Computed values

Within r2SCAN, Ga2 Ir3 Li7 (P-3m1) is found to have a formation energy of -0.29 eV/atom. Experimentally, AgBiTe2 (P-3m1) has a volume of 29.89 Å³/atom (diffraction). AgBiTe2 (R-3m) was studied in r²SCAN+rVV10, where its volume equals 29.0 Å³/atom. Within PBE, CsZnSb (P4/nmm) is found to have a volume of 35.1 Å³/atom. Within r2SCAN, Cu2 O4 Tl1 (C2/c) is found to have a largest atomic moment of 0.54 μB, a magnetisation of 0.00 T and a lead of parallel spins over the best other order of -15 meV per magnetic atom. Ni3 O6 Sr1 (C2/m) was studied in r²SCAN+rVV10, where its largest atomic moment equals 1.60 μB, its magnetisation equals 0.00 T and its lead of parallel spins over the best other order equals -7.7 meV per magnetic atom. Bi1 Br3 O3 Ra3 (Pnma) was studied in HISS, where its theoretical band gap by HISS equals 5.51 eV and its theoretical excess of the least direct gap over the band gap by HISS equals 0.00 eV. Cu1 Mn1 S2 Tl1 (I-4m2) was studied in r2SCAN, where its volume equals 20.6 Å³/atom. Within r2SCAN, Ce1 O4 V1 (P3$_1$21) is found to have a formation energy of -3.17 eV/atom. Cl12 Fe3 Rb4 (I4/mmm) was studied in r²SCAN+U+rVV10, where its formation energy equals -1.64 eV/atom. Within PBE, MnP-type RhSb is found to have a formation energy of -0.47 eV/atom. Be2 Co3 Si1 (P-3m1) was studied in r2SCAN, where its formation energy equals -0.42 eV/atom. Within r2SCAN, K2PdCl2F2 (Cmmm) is found to have a formation energy of -2.00 eV/atom. Within r2SCAN, Ni2 Si1 V1 (I4/mmm) is found to have a bulk modulus of 214 GPa. Ce1 Mg8 Ni1 (Immm) was studied in r2SCAN, where its volume equals 22.8 Å³/atom. Eu2 O7 Pt2 (Fd-3m) was studied in r²SCAN+rVV10 (remark: the magnetic order is undecided), where its magnetic moment equals 1.09 μB/atom. Cr2 Ge1 Na2 O6 (C2) was studied in PBE, where its density equals 4.25 g/cm³, its energy above competing phases equals 0 meV/atom and its cohesive energy equals 4.86 eV/atom.